First-principles data

Compound  Symmetry  Case  expt.  Theory  Remark  Result
Cu2InN  R-3m  -  -  r²SCAN+SOC  -  ΔH_f 0.51 eV per atom
palladium monosilicide  Cmcm  -  PdSi (Pnma): formation enthalpy -54 kJ/mol  optB88-vdW  -  ΔH_f -0.30 eV per atom
RbCdSb  P63/mmc  on the lattice of CsCdSb  -  r2SCAN  -  calculated minimum direct band gap 0.276 eV
Hf3InN4  Pm-3m  -  -  PET-OMAD-S (machine-learned potential)  -  polycrystalline shear modulus in the Voigt-Reuss-Hill approximation 129.2 GPa; E_VRH 326.3 GPa; highest Γ-point phonon frequency of the simulation cell 494.4 cm^-1; mixing enthalpy with respect to Fm-3m HfN and Fm-3m InN 122.1 meV atom⁻¹; polycrystalline Poisson's ratio ν (Hill average) 0.263; speed of sound (longitudinal, polycrystalline) 5.677 km s⁻¹
CsAgH2I4  I422  -  -  r2SCAN  doubtful  direction-averaged hole mass m_h (harmonic mean) 0.627 m₀
MgLaScCd  F-43m  +2% uniaxial strain along [100]  -  SevenNet-0 (machine-learned potential)  -  strain energy 1.150 meV atom⁻¹; uniaxial stress σ (positive in tension) 0.691 GPa
CdHg3ZnTe5  Imm2  at 2 GPa  -  r2SCAN  without LO-TO splitting  ω_max(Γ) 179 cm^-1
merenskyite (palladium ditelluride)  -  -2% uniaxial strain along [11-20]  unstrained PdTe2 (P-3m1): volume 23.90 Å³/atom (113 K, diffraction)  HSE06  -  V/N 24.3 Å^3/atom
Nb4Cu  Fmmm  -  -  HSE06  -  ΔH_f 0.04 eV per atom
Ca2LaTaO6  R-3  -1.6% biaxial strain in the (0001) plane  -  r²SCAN+rVV10  -  calculated minimum direct band gap 4.810 eV
magnesium carbodiimide  R-3m  -2% biaxial strain in the (0001) plane  -  HSE06  -  calculated minimum direct band gap 6.082 eV
PbSi7C2Ge6  Imm2  -  -  r2SCAN  -  minimum optical phonon frequency ω_min at the Γ point (imaginary modes negative) 34.02 cm^-1
Sc2C3N6  C2/m  -  -  MN12-SX  -  calculated energy band gap 2.81 eV
In2LuAlSe5S  P1  -  -  DD-PBE0  -  calculated energy band gap 1.49 eV
TaWInC  P-6m2  -  -  PET-MAD-S 1.6 (machine-learned potential)  -  V/N 15.1 Å^3/atom
InMnGaF6  P312  -1.5% biaxial strain in the (0001) plane  -  PBEsol+U  -  max. atomic spin moment m_s 4.680 μB